First-principles data

Compound	Space group	System	Method	Remark	Result	experiment
tetragonal (P42/nmc) ZrO2 with Mg on 3.12% of the cation sites and compensating vacancies on 1.56% of the O sites	-	clamped to the polar phase's (111) plane at 0% biaxial strain, in its own lowest orientation, one quasi-random Zr31MgO63 cell	HSE06 on r2SCAN+rVV10 geometries	not checked against measurements	calculated energy gap (counting any defect levels) 5.63 eV	-
CoSi2	No. 225	substitutional rhenium on the cobalt site	RPBE + defect scattering theory	not checked against measurements	residual resistivity per atomic percent in the dilute limit 20.3 μΩ cm per at.%	-
a vacancy of Ti in amorphous Ti35Al15N50	-	mean over sites	PBEsol on r2SCAN geometries	not checked against measurements; a learned potential made the glass; sites were chosen for an easy hop of the host's atom	formation energy referenced to bulk Ti 3.35 eV	-
(-111) surface of monoclinic HfO2, bare at first, then loaded with 6.9 HF per nm²	-	reaction HF(g) → HF(surface, split or whole), 1.31 nm² cell	RPBE//r2SCAN+rVV10	not checked against measurements; a rebuilt layer, which a real surface needn't reach	mean reaction energy between zero coverage and this coverage -1.22 eV; mean energy change of the reaction on going from 5.3 nm⁻² to this coverage -0.98 eV	-
aqueous Ga-N scission with HF as the etching species (Ga(OH)2(H2O)-NH2 cluster for GaN)	-	3 further explicit waters, etchant at 1 mol/L, a path on which the metal first binds the new group	ωB97M-V/SMD//B3LYP-D4	this method missed its lab check; the change with temperature is unreliable; the metal has fewer neighbors than in many solids, so may react far more easily than its film; the metal may hold too few waters; ωB97M-V's barriers on metals are below measured ones	Gibbs free energy of activation ΔG‡ at 80 °C for the greatest climb from the reactants or any previously reached minimum 42.3 kJ/mol; log10 of the reaction rate per bond in 1/s from the Eyring equation at 80 °C with 1 M etchant 6.6	-
the reaction H2O* + O* → 2 OH* on Rh(211)	-	-	harmonic transition-state theory on optB88-vdW//rev-vdW-DF2	the same calculation in rev-vdW-DF2 missed its lab check on barriers; the barrier may be too low, as DFT didn't follow the whole path; a lower minimum lies just before the saddle	log10 of the forward reaction rate per site in s⁻¹ at unit coverages and 200 °C 11.6; log10 of the forward reaction rate per site in s⁻¹ at unit coverages and 300 °C 11.5; log10 of the forward reaction rate per site in s⁻¹ at unit coverages and 400 °C 11.4	-
Ta on Zr's site beside an adatom of H in free-standing monolayer 1T-ZrS2	-	-	HSE06	such sites, shapes and spins missed their lab check	d_NN(Ta–H), q = -1 1.72 angstrom; Bader charge on Ta (q = -1) 1.99 e; d_NN(H–Ta), q = -1 1.72 angstrom; Bader charge on H (q = -1) -0.23 e	-
the reaction SiH3Cl* → SiH3* + Cl* on Si-terminated MnP-type RhSi(011) (axes b < a < c)	-	-	optB88-vdW//rev-vdW-DF2	the same calculation in rev-vdW-DF2 missed its lab check; the saddle is mainly another motion than the bond's breaking	activation energy from the adsorbed reactant 0.01 eV; transition-state energy relative to the gas-phase reactant -0.54 eV	-
H-free amorphous silicon oxycarbide with 9 at.% C (Si42C10O64 model)	-	reaction Si-C + H2O → Si-OH + H-C of one molecule with one Si-C bond, at one 1.98 Å bond picked for a low product, with the attacked Si bonded to 3 O and 1 C, and the leaving C to 4 Si at angles of 108°, 108° and 120° to the bond	r2SCAN+rVV10	not checked against measurements; the glass is a bond-switching model; other bonds change too	energy of the molecular precursor state relative to the gas-phase molecule plus the empty glass -0.78 eV	-
[MoO3F(OH)]²⁻(aq)	-	distorted trigonal bipyramidal, singlet	ωB97M-V/SMD//B3LYP-D4 with no outer waters	-	IAO net charge q(Mo) 1.87 e; IAO partial charge on coordinated F -0.76 e; average partial charge on an oxo oxygen atom from intrinsic atomic orbital analysis -0.85 e; IAO fragment charge of the hydroxido ligand -0.57 e; net atomic charge of the most positive H from IAO population analysis 0.379 e	-
alpha-quartz SiO2	No. 154	substitutional cadmium on the silicon site, net spin 4 μB at charge +2 and 3 μB at charge +1, in a metastable form at charge +1	DD-r2SCAN	the same atoms are lower as another defect; the spin is unsure; such barriers missed their lab check, and real ones can be far lower	E_b,p (classical, CC diagram, q = +1 before capture) 0.06 eV; Marcus-theory energy barrier to hole capture, initial charge +1 0.04 eV	-
gaseous Nb(NH2)	-	name: amidoniobium	ωB97M-V without VV10//ωB97X-D3(BJ)	-	total dipole moment 0.52 D	-
zinc-blende InAs	F-43m	Ag on In's site	r2SCAN+rVV10	-	minimum Ag–As interatomic distance in charge state -1 2.53 angstrom; off-center distance of the Ag dopant, charge state -1 0.04 angstrom	-
clean RuAl(110) slab	-	reacted HfCp(NMe2)3 (split into C11H22HfN3 (on Al and Ru) and H (on Ru)), coverage 1.00 per nm²	r2SCAN on r2SCAN+rVV10 geometries	other products may be lower	work function with the adsorbate present 3.56 eV	-
gas-phase reaction Si(CH3)3(OCH3) + Si(NH2)(OSiH3)3 → Si(CH3)3(NH2) + Si(OCH3)(OSiH3)3	-	second reactant: a molecular model of an amino group on oxide; surface modeled: silicon oxynitride	transition-state theory with Eckart tunneling on ωB97M-V//ωB97X-D3(BJ)	not checked against measurements	decadic logarithm of the fraction of reactive collisions in the infinite-pressure limit at 100 °C -20.9; decadic logarithm of the fraction of reactive collisions in the infinite-pressure limit at 200 °C -18.5; decadic logarithm of the fraction of reactive collisions in the infinite-pressure limit at 300 °C -16.9; decadic logarithm of the fraction of reactive collisions in the infinite-pressure limit at 400 °C -15.7	-
2H-WS2	P63/mmc	interstitial Pd, in the growth that favours it most, with chemical potentials relative to the elements of -0.04 eV for Pd	r2SCAN+rVV10 with HSE06 band edges	a lower state may be missing; the defect may not keep this charge in a larger cell; not checked against measurements	ΔE_f(q = +2) with the Fermi energy at the VBM 1.94 eV; ΔE_f(q = +1) with the Fermi energy at the VBM 1.65 eV	-
NaCl-type MgO with 5 Be substituted for Mg per 16 formula units	-	one quasi-random cell, stress-free, space group P1	r2SCAN+rVV10	not checked against measurements	average distance from Be to its bonded neighbors 1.605 angstrom; shortest bond distance involving beryllium 1.508 angstrom; effective number of nearest neighbors around Be 3.1; maximum atomic displacement of Be relative to its ideal position 1.12 angstrom; average distance from Mg to its bonded neighbors 2.070 angstrom; shortest bond distance involving magnesium 1.935 angstrom	-
gaseous SiMe3(NH2)	-	name: aminotrimethylsilane	ωB97X-D3(BJ)	-	net Hirshfeld charge on the Si atom 0.41 e; stockholder (Hirshfeld) charge on each methyl ligand -0.09 e; total Hirshfeld charge of the coordinated NH2 group -0.12 e	-
reaction Ru(Me-amd)2(CO)2(g) + 3 [Al(N(CH3)2)3]2(g) → RuAl6(s) + 2 CH3CHNCH3(g) + 9 HN(CH3)2(g) + 9 CH3NCH2(g) + CH2NH(g) + HCN(g) + 2 CO(g)	-	Me-amd: N,N'-dimethylacetamidinate	r2SCAN+rVV10//rev-vdW-DF2	this method missed its lab check, putting depositions too far uphill	reaction energy without zero-point or thermal corrections 25.36 eV; thermodynamic driving force as ΔG of reaction at 200 °C, each gas at 1 bar 7.97 eV; thermodynamic driving force as ΔG of reaction at 300 °C, each gas at 1 bar 4.66 eV; thermodynamic driving force as ΔG of reaction at 400 °C, each gas at 1 bar 1.38 eV	-
gas-phase reaction Al(C2H5)2F → AlH(C2H5)F + C2H4	-	-	optB88-vdW//PBE0-D3(BJ)	the same calculation in ωB97M-V missed its lab check	enthalpy change for the reaction at 298 K 113.0 kJ/mol	-
gas-phase reaction AlH2(MeCp) → AlH3 + cyclo[C(CH2)CHCHCHCH]	-	-	r2SCAN+rVV10//PBE0-D3(BJ)	the same calculation in ωB97M-V missed its lab check	enthalpy change for the reaction at 298 K 216.8 kJ/mol	-
one Ag atom on free-standing graphene with a four-atom hole (one C and its three neighbours)	-	-	HSE06+rVV10 on r2SCAN+rVV10 geometries	not checked against measurements; leaving the opening costs more	cross-layer diffusion barrier starting at the landing site 0.14 eV	-
Cu2ScAl	Fm-3m	-	RPBE	-	a-axis lattice constant 6.276 angstrom	a = 6.199 Å
amorphous InGaZnO4	-	O atom (neighbours Ga at 2.00 Å (which has 6 O), In at 2.17 Å (4 O), In at 2.21 Å (5 O), Ga at 2.23 Å (4 O); 2.57 Å from the defect) at an O vacancy holding one H (charge +1; as H on metal; the missing O was bonded to 2 In and 1 Ga; nearest metals Ga at 1.9 Å, In at 2.1 Å, In at 2.7 Å, In at 3.5 Å and In at 3.6 Å)	r2SCAN	not checked against measurements; a learned potential made the glass; without the cell's charged background, about 0.2 eV higher per unit of positive charge; with the core hole its sign may differ	O 1s BE shift (initial state only) vs. mean O BE of the defect-free film -0.29 eV; initial-state contribution to the O 1s binding energy shift, referenced to the same atom with no defect present 0.36 eV	-
a single Ru adatom on Cu(100) with Mn in a quarter of its top layer	-	-	transition-state theory on r2SCAN+rVV10 with PBEsol's prefactor	not checked against measurements; functionals disagree on its spin; the added element's arrangement is assumed; the prefactor is assumed, and may be tenfold off	exchange rate per path with a surface atom at 25 °C 9e-06 s⁻¹; exchange rate per path with a surface atom at 100 °C 0.031 s⁻¹; exchange rate per path with a surface atom at 250 °C 330 s⁻¹; exchange rate per path with a surface atom at 400 °C 58000 s⁻¹	-
Lu-substituted GaN in the layered hexagonal phase, kept flat, with Lu at 33.3% cation-site occupancy	-	stress-free, one quasi-random Ga32Lu16N48 cell	r2SCAN+rVV10	-	effective coordination number around Ga 3.8; mean bond length at Ga sites 1.995 angstrom; effective coordination number around Lu 4.7; mean bond length at Lu sites 2.207 angstrom; effective coordination number around N 3.9; mean bond length at N sites 2.053 angstrom	-
the gas-phase silylation AlH(CH3)2 + SiH4 → Al(SiH3)(CH3)2 + H2	-	-	ωB97X-D3(BJ)	-	length of the reacting Al–H bond in the first reactant 1.59 angstrom; first-reactant Mayer bond order for the Al–H bond that undergoes reaction 0.94; q(Al) (Hirshfeld, reactant 1) 0.55 e; H–Si bond length (reacting bond, second reactant) 1.48 angstrom; Mayer bond order in reactant 2 of the H–Si bond involved in the reaction 0.96	-
gas-phase dissociative ionization e⁻ + BMe2(NMe3) → BMe(NMe3)⁺ + CH3 + 2 e⁻	-	-	B2GP-PLYP-D3(BJ)//ωB97X-D3(BJ)	not checked against measurements	thermodynamic threshold energy at 0 K 8.76 eV	-
gas-phase dissociative electron attachment e⁻ + HfH(iPr)3 → HfH(iPr)2⁻ + iPr	-	-	ωB97M-V//ωB97X-D3(BJ)	not checked against measurements	thermodynamic threshold energy at 0 K 2.87 eV	-
Σ25 (534)[11-2] symmetric tilt grain boundary in CsCl-type IrAl	-	-	r2SCAN	-	shortest Al-Al contact 2.47 angstrom; nearest-neighbor Al-Ir distance (shortest) 2.44 angstrom; shortest Ir-Ir contact 2.57 angstrom	-
reactant complex of the gas-phase protolysis Co(tmeda)Cl2 + CH3OH → Co(tmeda)(CH3O)Cl + HCl	-	quartet; tmeda: tetramethylethylenediamine	PBE0-D3(BJ)//ωB97X-D3(BJ)	not checked against measurements	relative enthalpy at 298 K (vs. separated reactants) -42.7 kJ/mol	-
Sc(cyclo[C(CH2)CHCHCHCH]) adsorbed on Sc/Si-terminated ScSi(010) (axes c < a < b)	-	-	rev-vdW-DF2	this method missed its lab check; the program warned about an electronic state	ΔE_f (vs. Sc(s), CH4(g), H2(g)) 5.02 eV	-